Calculated properties

silicon dioxide (Ibam), under an applied pressure of 8 GPa; PBE+D3(BJ); mean atomic volume 11 A^3/atom; vs experimental value: SiO2 (P3221) at ambient pressure: volume = 12.56 Å³/atom (298 K, diffraction)
Ge8Mo2NbW (Pmmm), [100] axis strained uniaxially by +1%; GGA-PBEsol; calculated band gap 0.0 eV
InGa2AsSb2 (I-4m2), +1% uniaxial strain along [100], other dimensions held; SevenNet-l3i5+D3(BJ) (machine-learned potential); energy difference ΔE with respect to the unstrained lattice 0.639 meV atom⁻¹; axial stress under uniaxial loading (tensile positive) 0.710 GPa
AlAs4B4N (R3m); SevenNet-0 (machine-learned potential); enthalpy of formation -0.2 eV per atom
In3PAs2 (Imm2); DFT-LDA; mean atomic volume 26 A^3/atom
Si3Ge3N8 (Pm), -2.25% biaxial strain in the (001) plane; r²SCAN; average electron effective mass 0.39 m0
Ce2O3Y (P-3m1); SevenNet-0 (machine-learned potential) (remark: without LO-TO splitting); highest Γ-point phonon frequency 372 1/cm
Al2As4BIn (Pm); r2SCANh; calculated min. direct gap 1.328 eV
PbSiSn (P3m1), keeping the SnGeSi lattice; r²SCAN; calculated band gap 0.0 eV
Cs2Na2O5Sb2 (Cm), (010) plane strained biaxially by +2%; GGA-PBE; a-axis length 10.88 angstrom; unit-cell parameter b 6.783 angstrom; lattice parameter c 7.983 angstrom; theoretical density 3.586 g/cc; mean nearest-neighbour distance 2.201 angstrom; shortest O–neighbor distance in the first coordination shell 1.932 angstrom
Au3Be3HgMn (R3), (0001) plane strained biaxially by +3%; PET-OMat-S (machine-learned potential); mean atomic volume 15 A^3/atom
cubic BaTiO3 (Pm-3m); PBE+U; mean atomic volume 13 A^3/atom; vs experimental value: volume = 12.87 Å³/atom (diffraction)